Calculated properties

Calculations on ordered Hf<sub>0.5</sub>Zr<sub>0.5</sub>SSe in Cm, #8 (uniaxial [010] strain of +2%) with MN12-SX yield a computed band gap E<sub>g</sub> of 1.5 eV.
With r2SCAN meta-GGA, we obtain for wurtzite AlAs (uniaxial [0001] strain of -1.2%) a computed band gap E<sub>g</sub> of 2.1 eV. Experimentally, unstrained AlAs (F-43m) has a band gap of 2.16 eV (approximate).
Calculations on CuAu-I-type PtMn (uniaxial [001] strain of -1.6%) with DFT (PBEsol) yield a computed band gap E<sub>g</sub> of 0.0 eV. In experiments on unstrained PtMn (P4/mmm), the band gap is 0 eV (metallic, no gap).
Calculations on GaAsO<sub>4</sub> in I4<sub>1</sub>/amd, #141 with DFT (PBEsol) (remark: doubtful: two programs disagree under PBEsol) yield a computed band gap E<sub>g</sub> of 1.6 eV.
Calculations on PbSi<sub>3</sub>CGe<sub>3</sub> in Amm2, #38 with HSE12s yield a computed band gap E<sub>g</sub> of 0.0 eV.
Calculations on LuTaO<sub>4</sub> in P2/c, #13 (uniaxial [010] strain of +2.4%) with DFT (PBEsol) yield a computed band gap E<sub>g</sub> of 4.1 eV.
Calculations on Ag<sub>3</sub>SiF<sub>7</sub> in Cm, #8 (+3% isotropic strain within the (100) plane) with DFT (PBEsol) yield a computed band gap E<sub>g</sub> of 1.1 eV.
With HSE12s, we obtain for Ru2NiAl3 in P-3m1 (at 2.5 GPa) a computed band gap E<sub>g</sub> of 0.0 eV.
With HISS, we obtain for ordered Cd<sub>0.75</sub>Hg<sub>0.25</sub>SbAs<sub>0.75</sub>P<sub>0.25</sub> in R3m, #160 a computed band gap E<sub>g</sub> of 0.0 eV.
With DFT-LDA, we obtain for ScAgTe<sub>2</sub> in P-3m1, #164 a computed band gap E<sub>g</sub> of 0.0 eV.
Calculations on Ca2AlTaO6 in Fm-3m (on the lattice of Sr2AlTaO6) with HSE06 hybrid DFT yield a computed band gap E<sub>g</sub> of 5.1 eV.
Calculations on Rb<sub>2</sub>InBr<sub>5</sub> in P4/mmm, #123 with DD-r2SCANH+SOC yield a computed band gap E<sub>g</sub> of 4.7 eV.
Calculations on ordered Ba<sub>0.5</sub>Sr<sub>0.5</sub>NbO<sub>3</sub> in Fm-3m, #225 with PBEsol+DMFT yield a computed band gap E<sub>g</sub> of 0.0 eV.
Calculations on Cd2HgS2Te in P3m1 with HSE06 hybrid DFT yield a computed band gap E<sub>g</sub> of 0.2 eV.
With HSE12s, we obtain for Ti6IrPd in I4/mmm a computed band gap E<sub>g</sub> of 0.0 eV.
Calculations on Rb<sub>3</sub>GaH<sub>6</sub> in Fm-3m, #225 with DSH yield a computed band gap E<sub>g</sub> of 4.1 eV.
With DFT (PBEsol), we obtain for PtNi<sub>2</sub>Ga in I-4m2, #119 a computed band gap E<sub>g</sub> of 0.0 eV.
With HSE06+D3(BJ), we obtain for AlPS<sub>4</sub> in P222, #16 a computed band gap E<sub>g</sub> of 3.7 eV.
With HSE06 hybrid DFT, we obtain for KSc<sub>2</sub>BiO<sub>6</sub> in R3, #146 (pressure: 8 GPa) a computed band gap E<sub>g</sub> of 3.2 eV.
Calculations on beta′-MoO<sub>3</sub> in P2<sub>1</sub>/c, #14 ([010], [001] shear strain component = +6.75%) with optB88-vdW yield a computed band gap E<sub>g</sub> of 1.6 eV. When unstrained MoO3 (Pnma) is measured, the band gap is 2.9 eV (direct).
Calculations on In2AlBSb4 in Amm2 with r2SCAN+D4 yield a computed band gap E<sub>g</sub> of 0.0 eV.
With DFT (PBEsol), we obtain for InBY<sub>4</sub>Sb<sub>6</sub> in Cm, #8 a computed band gap E<sub>g</sub> of 0.0 eV.
Calculations on Au in Cmcm, #63 with DFT (PBEsol) yield a computed band gap E<sub>g</sub> of 0.0 eV. Experimentally, Au (Fm-3m) has a band gap of 0 eV (a metal, no gap).
Calculations on RbMg<sub>4</sub>As<sub>3</sub> in P4/mmm, #123 (at the lattice parameters of RbMg<sub>4</sub>Sb<sub>3</sub>) with WC yield a computed band gap E<sub>g</sub> of 0.7 eV.